DFT results

1. YScCl3 (space group C2/m), gap: HSE06, wavelength: 1550, thickness: 500: an independent-particle absorption spectrum (r2SCAN+rVV10, shifted to HSE06's gap) (remark: on HSE06's gap) α(1550 nm) 0.00 per μm, photovoltaic efficiency limit for an absorber thickness of 500 nm 32.0 %, index of refraction at 1550 nm 2.93, birefringence at 1550 nm 0.225
2. In2SbTe (space group R-3m): r2SCAN, from the optical spectrum Drude plasma frequency 5.53 eV
3. Hf3Co2Ru (space group P-3m1): DFT-r2SCAN total magnetic moment per atom 0.34 μ_B/atom
4. lutetium monogermanide (space group Cmcm): DFT-PBEsol ρ_max/ρ_min over crystal directions 6.06, ρ_ph(300 K) along the most conductive axis 10.82 μΩ-cm, resistivity of a square wire of width 8 nm at 300 K 16.5 μΩ-cm
5. Sr3Pd2 (space group P4/mbm): DFT-r2SCAN volume per atom 30.1 Å³ per atom
6. TaO2(ClO2) (space group P21): r2SCAN+rVV10 ρ 5.42 g/cc, decomposition energy (negative if stable) 227 meV per atom, cohesive energy 5.16 eV atom⁻¹
7. Hg2InSe3I (space group P1): r2SCAN+rVV10 CBM effective mass 0.17 m0
8. titanium nitride fluoride (space group Pbcm): DFT-HSE06 calculated smallest direct gap 2.46 eV
9. Ca2GaN (space group Cmcm): r2SCAN+rVV10, for the best-conducting or the mean polarisation photon energy for an interband contribution of 1 to the imaginary permittivity (light polarized along the best-conducting direction or polarization-averaged) 0.36 eV
10. SrCa2I6 (space group P-31m), temperature: 300: Boltzmann equation in r2SCAN+rVV10 direction-averaged lattice thermal conductivity κ_L at 300 K from dispersion-corrected r2SCAN 0.66 W/mK
11. NbSe2IBr (space group Cm): DFT-HSE06 calculated bandgap energy 1.79 eV
12. ZrRu2Zn (space group Fm-3m): r2SCAN+rVV10 total magnetic moment per atom 0.00 μ_B/atom
13. alpha-sodium monouranate: DFT-r2SCAN volume per atom 13.8 Å³ per atom [measured: Na2UO4 (Pccn): volume 14.49 Å³/atom (diffraction)]
14. ThC4 (space group P-3m1): DFT-r2SCAN total magnetic moment per atom 0.00 μ_B/atom
15. BaCaTi2O6 (space group Pmc21): r2SCAN+rVV10 ρ 5.08 g/cc, decomposition energy (negative if stable) 33 meV per atom, cohesive energy 6.60 eV atom⁻¹
16. NaPbCl3 (space group R-3): DFT-HSE06 calculated smallest direct gap 4.55 eV
17. ZrMoP (space group P-62m): r2SCAN, Reuss's bound at 300 K bulk modulus (Reuss bound) at 300 K calculated with r²SCAN 200 GPa
18. K2CrO4 (space group Pnma): DFT-r2SCAN static relative permittivity 7.1 [measured: static permittivity 7.3 (298 K, at 60 MHz)]
19. skutterudite SrOs4Sb12: DFT-PBEsol mean linear thermal expansion coefficient at 300 K (full QHA, PBEsol) 8.5 ×10⁻⁶ K⁻¹, PBEsol percentage of the other modes' thermal expansion cancelled at 300 K by phonons that stiffen on expansion 3 %
20. SnCO3 (space group R3m): DFT-r2SCAN volume per atom 13.2 Å³ per atom
21. Ba3Zn2As2O2 (space group C2/m): G0W0 with spin-orbit coupling calculated bandgap energy 1.44 eV
22. NaNbMoO6 (space group R3): r2SCAN with independent particles and HSE06's gap, at 589 nm birefringence Δn at 589 nm for a photon energy below the direct gap 0.202, index of refraction at λ = 589 nm (if hν is below the direct bandgap) 2.35
23. potassium magnesium carbonate (space group R-3m): DFT-HSE06 calculated bandgap energy 6.18 eV
24. Cs2Ba2CeO5 (space group C2): DFT-r2SCAN volume per atom 22.4 Å³ per atom
25. La2HgS2Br4 (space group C2/m), temperature: 300: Boltzmann equation in PET-MAD, on a structure that the potential relaxed and DFT didn't relative coherence contribution to the lattice thermal conductivity at 300 K (BTE, machine-learned potential) 8 %, four-phonon scattering fraction for heat-carrying phonons at 300 K (BTE, MLIP) 7 %, MFP below which phonons contribute 50% of κ_lat at 300 K (ML potential, BTE) 16.3 nm
26. TiNbCu (space group I4mm): r2SCAN+rVV10 total magnetic moment per atom 0.19 μ_B/atom
27. Li2HgCd (space group F-43m): DFT-PBEsol E_form -0.34 eV atom⁻¹
28. CaTlP (space group P4/nmm): r2SCAN+rVV10 volume per atom 26.5 Å³ per atom
29. SrCu2As2 (space group P4/nmm): r2SCAN, for the best-conducting or the mean polarisation lowest plasmon energy for the most conductive or the average polarisation 14.71 eV
30. radium iodide (space group Fm-3m), temperature: 300: r2SCAN+rVV10 fractional four-phonon contribution to the inverse lifetime of heat-carrying phonons at 300 K from Boltzmann transport theory at the r2SCAN level 14 %, thermal-conductivity-weighted median phonon mean free path at 300 K from r2SCAN BTE calculations 10.7 nm
31. Ba4Cu7Ge3P13 (space group R3c): DFT-r2SCAN calculated bandgap energy 0.00 eV
32. Co2CuGa2Ge (space group Cmmm): DFT-r2SCAN E_form -0.09 eV atom⁻¹